Calculated properties

## ordered Ge0.5Si0.5O2 (C2221)
SevenNet-0+D3(BJ) (machine-learned potential) results
volume per atom: 14.1 Å³ per atom

## ThGe2 (thorium digermanide) (Cmmm)
SevenNet-l3i5 (machine-learned potential) results
ΔEf: -0.63 eV/atom

## Mg4HfN4 (P-43m), Mg(i)^× defect, 36-atom cell
PBE results
computed widest gap in the density of states around EF: 1.618 eV
computed gap between the highest occupied and lowest unoccupied levels: 0.613 eV

## rock-salt ZrN (Fm-3m), neutral N interstitial, 32-atom cell, Zr-rich
PBEsol results
defect formation enthalpy ΔHf: 6.95 eV

## Ga3SbS4 (100) (I4/mmm), 8.2 Å film
LDA results
remark: doubtful: it includes the strain energy of another functional's geometry
surface formation energy: 0.31 J m-2

## CuCrS2 (R3m)
HSE06 results
computed E_gap: 1.16 eV
experiment: CuCrS2 (R3m): band gap = 0.83 eV (nanostructure, UV-vis-NIR absorption)

## ordered Al0.75In0.25N (P-43m)
PET-OMat-S+D3(BJ) (machine-learned potential) results
B0: 181 GPa

## Ta2Co (101) (I4/mcm), 7.6 Å film
PBEsol results
average nearest-neighbour interatomic distance: 2.466 Å
distance between the top and bottom atomic planes of the slab: 6.085 Å
min. internuclear distance: 2.384 Å